{"compound": "LiAl(PO4)(OH)", "space_group": "P-1", "method": "r2SCAN+rVV10", "cohesive energy E_coh [eV/atom]": 5.43}
{"compound": "monoclinic lanthanum phosphate", "system": "structure from r2SCAN relaxation", "method": "G₀W₀@PBE", "calculated VBM–CBM gap [eV]": 8.75, "lab value": "band gap = 8.7 eV"}
{"compound": "matlockite-type lead fluorobromide", "method": "r2SCAN+rVV10", "elastic constant C33 [GPa]": 48.7, "elastic constant C44 [GPa]": 23.1, "elastic constant C66 [GPa]": 32.7}
{"compound": "Ti5Si3 (pentatitanium trisilicide)", "space_group": "P63/mcm", "method": "DFT-r2SCAN", "average volume per atom [A^3/atom]": 15.3, "lab value": "volume = 15.57 Å³/atom (diffraction)"}
{"compound": "YbFe2O4", "space_group": "R-3m", "method": "r2SCAN+D3", "spin moment of ytterbium [μ_B]": 0.74, "spin moment of iron [μ_B]": 3.55, "spin moment of oxygen [μ_B]": 0.14}
{"compound": "hexagonal tungsten carbide", "method": "MS2", "average volume per atom [A^3/atom]": 10.3, "lab value": "volume = 10.38 Å³/atom (300 K, diffraction)"}
{"compound": "LiInS2", "space_group": "Pna21", "system": "on the r2SCAN structure", "method": "G₀W₀@PBE", "calculated minimum vertical gap between the valence and conduction bands [eV]": 3.63, "lab value": "band gap = 3.72 eV (orthorhombic wurtzite-type (beta-NaFeO2 type), single crystal, 80 K, optical absorption edge)"}
{"compound": "KAsSe2", "space_group": "Cc", "method": "DFT-r2SCAN", "unit-cell parameter a [Å]": 7.844, "length of lattice vector b [Å]": 10.763, "cell parameter along the c axis [Å]": 12.763, "β angle [°]": 107.98}
{"compound": "TmAu2", "space_group": "I4/mmm", "method": "PBE0", "unit-cell parameter a [Å]": 3.671, "cell parameter along the c axis [Å]": 8.945, "lab value": "a = 3.648, c = 8.9 Å (MoSi2 type)"}
{"compound": "Ba5(BO3)3F", "space_group": "Pnma", "method": "r2SCAN+rVV10", "cohesive energy E_coh [eV/atom]": 6.33}
{"compound": "HoPt3", "space_group": "Pm-3m", "method": "SCAN", "average volume per atom [A^3/atom]": 16.5, "lab value": "volume = 16.71 Å³/atom (diffraction)"}
{"compound": "CsCl-type thallium bromide", "method": "AM05", "rigidity modulus μ of the isotropic aggregate [GPa]": 8.98, "aggregate Young's modulus [GPa]": 23.6, "aggregate Poisson's ratio": 0.317, "elastic constant C11 [GPa]": 38.2, "elastic constant C12 [GPa]": 13.3, "elastic constant C13 [GPa]": 13.3, "lab value": "shear modulus = 8.96 GPa (CsCl type, single crystal, 298 K, Hill average of single-crystal constants, ultrasonic pulse), Young's modulus = 23 GPa, Poisson's ratio = 0.32, C11 = 37.6 GPa (cubic, single crystal, 298 K), C12 = 14.58 GPa (cubic, single crystal, 298 K)"}